First-principles data

* ordered MoSe0.5S1.5, isolated sheet: HSE03 VBM depth below vacuum 6.0 eV
* MgP2SnS6, isolated sheet: HSE06 VBM depth below vacuum 6.2 eV
* wurtzite BN (11-20), 10.2-Å-thick slab: PBEsol VBM depth below vacuum 6.7 eV
* MgO (1 1 0), 9.0-Å-thick slab: PBE0@PBE VBM depth below vacuum 6.4 eV; vs experiment: MgO (Fm-3m): ionisation energy 6.7 eV (MIES)
* Ga3Se2S (Cm), sheet, 1 layer: PBE VBM depth below vacuum 6.0 eV
* InTe (0 1 0) (C2/m), 8.9-Å-thick slab: HSE06 VBM depth below vacuum 5.3 eV
* zinc-blende AlP (F-43m), (110) surface, 11.6 Å film: r2SCAN VBM depth below vacuum 6.0 eV
* WS2 (P63/mmc), isolated sheet, 1-layer: LDA VBM depth below vacuum 5.7 eV; vs experiment: WS2 (R3m): ionisation energy 5.74 eV (film, 1 layer)
* ZnGeCSe (11-20) (R3m), 3.5-Å-thick slab: PBE VBM depth below vacuum 5.2 eV
* zinc-blende Si0.5Ge0.5 (1 1 0) (F-43m), 15.9 Å film with H-terminated surfaces: HSE06@PBE VBM depth below vacuum 4.8 eV
* alpha-quartz SiO2 (0001) (P3221), 5.5-Å-thick slab: PBE+D3 VBM depth below vacuum 8.2 eV; vs experiment: SiO2 (amorphous): ionisation energy 9.4 eV
* ordered AlP0.5As0.5 (11-20) (R3m), 5.9-Å-thick slab: RPBE VBM depth below vacuum 5.4 eV